Calculated properties

With MACE-MPA-0 (machine-learned potential), we obtain for Nb2TiVO8 (space group Pmmm) a bulk modulus K of 198 GPa.

Calculations on rhombohedral GaInO<sub>3</sub> (space group R32) (+2% (0001) biaxial strain) with HSE06@PBE yield a calculated band gap E<sub>g</sub> of 2.94 eV. Experimentally, unstrained GaInO3 (β-Ga2O3 type, C2/m) has a band gap of 3.3 eV (approximate).

Calculations on cubic Nb<sub>2</sub>C (diniobium carbide) (space group Fd-3m) with PBE yield a D<sub>calc</sub> of 7.696 g/cc, an average nearest-neighbor distance of 2.186 Å, a cell parameter a of 8.806 Å and a ⟨d<sub>NN</sub>⟩ (Nb site, 3-fold coordination) of 2.186 Å. In the lab, Nb2C (L'3 type, P63/mmc) shows a density of 7.83 g/cm³.

Calculations on rhombohedral Ba<sub>2</sub>OS (space group R-3m) with MACE-MPA-0 (machine-learned potential) yield a volume per atom of 27.3 Å³ per atom.

With PBEsol, we obtain for tetragonal GaPb<sub>2</sub>SbO<sub>6</sub> (space group P4/mmm) (+0.75% strain applied along the [110] axis) a volume per atom of 12.6 Å³ per atom.

With vdW-DF-C09, we obtain for AgCu3Ni2Sn2 (space group Pmm2) an electronic density of states near the Fermi level (within about 0.2 eV) of 0.455 states/eV per atom.

Calculations on Zr3Co2Ni2Si5 (space group Pmm2) with PBE yield an E<sub>form</sub> of -0.53 eV atom⁻¹.

With PBE, we obtain for rhombohedral BiScO<sub>3</sub> (space group R3c) a volume per atom of 14.1 Å³ per atom. As measured, BiScO3 (C2) has a volume of 13.73 Å³/atom (diffraction).

With r2SCAN, we obtain for rhombohedral Sn<sub>4</sub>Pt<sub>3</sub>Co (space group R3m) (remark: doubtful: it includes the strain energy of another functional's geometry) an E<sub>form</sub> of -0.20 eV atom⁻¹.

With LDA, we obtain for trigonal ordered Ga<sub>0.5</sub>Al<sub>0.5</sub>Sb (space group P3m1) a volume per atom of 28.3 Å³ per atom.

Calculations on orthorhombic Ti<sub>3</sub>TaSi<sub>4</sub> (space group Pmmm) ((100) biaxial strain, ε<sub>∥</sub> = +2.4%, ε<sub>⊥</sub> = 0) with LDA yield an average nearest-neighbor distance of 2.605 Å, a minimum first-shell distance around Ta of 2.638 Å and a maximum distance from Ta to its first-shell neighbors of 2.919 Å.

Calculations on monoclinic CrHg<sub>2</sub>O<sub>4</sub> (space group C2/c) with r2SCAN+rVV10 yield an E<sub>form</sub> of -1.16 eV atom⁻¹.

Calculations on ScAlP2 (space group P3m1) (at 2 GPa) with PBE yield a total (electronic + ionic) dielectric constant of 12.5.

Calculations on trigonal ordered GaTe<sub>0.25</sub>Se<sub>0.75</sub> (space group P3m1) with PET-OMat-S+D3(BJ) (machine-learned potential) yield an E<sub>form</sub> of -0.48 eV atom⁻¹.

With LDA, we obtain for orthorhombic silicon disulfide (space group Ibam) (remark: doubtful: it includes the strain energy of another functional's geometry) an E<sub>form</sub> of -0.73 eV atom⁻¹. Experiment gives it a formation enthalpy of -250 kJ/mol (298 K, thermochemical tables).

With MACE-MPA-0 (machine-learned potential), we obtain for cubic perovskite silver niobate a total energy with respect to the Cmcm structure of 20.87 meV/atom.

Calculations on tetragonal TiNbPb<sub>2</sub>O<sub>6</sub> (space group P4/mmm) (+2% strain applied along the [110] axis) with PBE yield a calculated band gap E<sub>g</sub> of 0.00 eV.

Calculations on trigonal InBNSb (space group P3m1) with rev-vdW-DF2 yield an electronic density of states near the Fermi level (within about 0.2 eV) of 0.293 states/eV per atom.

Calculations on tetragonal Ni<sub>4</sub>Y<sub>3</sub>LaSi<sub>4</sub> (space group P4mm) with PBE yield a highest spin moment of any atom of 0.020 Bohr magnetons.

Calculations on wurtzite InSb (space group P63mc) (+2.25% shear strain between [1-100] and [11-20]) with PET-OMAD-S+D3(BJ) (machine-learned potential) yield an E<sub>strain</sub> of 0.772 meV/atom and a shear stress of 0.349 GPa.

With PET-OMat-S (machine-learned potential), we obtain for Zn4SnGeSi2N8 (space group P1) (-1% biaxial strain in the (001) plane) an E<sub>strain</sub> of 2.387 meV/atom and an average in-plane normal stress (+ tensile, − compressive) of -3.292 GPa.

Calculations on rhombohedral LuRbSbI (space group R3m) (at 4 GPa) with revPBE yield an average electron effective mass of 0.61 m_0.

Calculations on rhombohedral CdPb<sub>3</sub>Te<sub>4</sub> (space group R-3m) with LAK yield an average electron effective mass of 0.15 m_0.

With PBE, we obtain for orthorhombic Al<sub>2</sub>Mo<sub>3</sub>Nb<sub>3</sub> (space group Pmm2) a calculated band gap E<sub>g</sub> of 0.00 eV.